Computed values

A sheet of MgCdCl2Br2 in Cm (3 layers) was studied in RPBE+D3, where its computed smallest direct gap equals 3.686 eV.

Within DFT (PBEsol), galena (PbS) is found to have a computed smallest direct gap of 0.198 eV. In experiments on it, the smallest direct gap is 0.41 eV (rocksalt, 300 K).

Within DFT-LDA, a (010)-oriented alpha-ScHO<sub>2</sub> surface in Pnma (8.1 Å thick film) is found to have a computed smallest direct gap of 3.876 eV.

Sb<sub>2</sub>S<sub>3</sub> in R-3m was studied in PBEsol+D3(BJ) (remark: doubtful: the gap is so narrow that the bands may be crossed or inverted), where its computed smallest direct gap equals 0.126 eV. When Sb2S3 (Pnma) is measured, the smallest direct gap is 1.72 eV (single crystal, direct, optical absorption).

Si<sub>3</sub>GeSn<sub>2</sub> in Imm2 was studied in DFT (PBEsol) (remark: doubtful: the gap is so narrow that the bands may be crossed or inverted), where its computed smallest direct gap equals 0.152 eV.

Within RPBE, the (0001) surface of hexagonal diamond Sn in P63/mmc (3.9 Å film, hydrogen-capped) is found to have a computed smallest direct gap of 0.645 eV. Experimentally, bulk Sn (α, Fd-3m) has a band gap of 0.0 eV (0 K).

Within DFT (PBEsol), a (11-20)-oriented CuPt-type In<sub>0.5</sub>Al<sub>0.5</sub>P surface (8.1 Å thick film) is found to have a computed smallest direct gap of 1.697 eV. Measurements on In0.5Al0.5P (alloy, F-43m) find a smallest direct gap of 2.61 eV (film, 6e+17 carriers per cm³, p-type cladding layer in laser structure, photoreflectance).

a (0001)-oriented beta-Si<sub>3</sub>N<sub>4</sub> surface in P6<sub>3</sub>/m (5.9 Å thick film) was studied in PBE0@PBE, where its computed smallest direct gap equals 4.378 eV. In the lab, bulk Si3N4 (Fd-3m) shows a band gap of 5.05 eV.

Within r2SCAN meta-GGA, the (11-20) surface of HfSe in P-6m2 (7.0 Å film) (remark: doubtful: the gap is so narrow that the bands may be crossed or inverted) is found to have a computed smallest direct gap of 0.272 eV.

a (11-20)-oriented KBrF<sub>6</sub> surface in R-3 (7.6 Å thick film) was studied in DFT (PBEsol), where its computed smallest direct gap equals 3.904 eV.

Within DFT-LDA, WSeTe in P-3m1 is found to have a computed smallest direct gap of 0.803 eV.

Within HSE06@PBE, a (10-10)-oriented InGaAlAs<sub>3</sub> surface in P6<sub>3</sub>mc (10.6 Å thick film) is found to have a computed smallest direct gap of 1.465 eV.

Within PBE0@PBE, a 2D sheet of ordered In<sub>0.5</sub>Ga<sub>0.5</sub>Se in R3m (2 monolayers) is found to have a computed smallest direct gap of 2.427 eV.

Within PBE+D3(BJ), a two-dimensional structure of monoclinic AlCl3 in C2/m (2 layers) is found to have a computed smallest direct gap of 5.353 eV.

a (110)-oriented B3 AlP surface (7.8 Å thick film) was studied in HSE06 hybrid DFT, where its computed smallest direct gap equals 2.566 eV. In experiments on bulk AlP (F-43m), the smallest direct gap is 3.6 eV (298 K).

Within HSE06 hybrid DFT, a (100)-oriented ordered AlP<sub>0.4</sub>As<sub>0.6</sub> surface in I-4m2 (5.9 Å thick film) is found to have a computed smallest direct gap of 1.139 eV.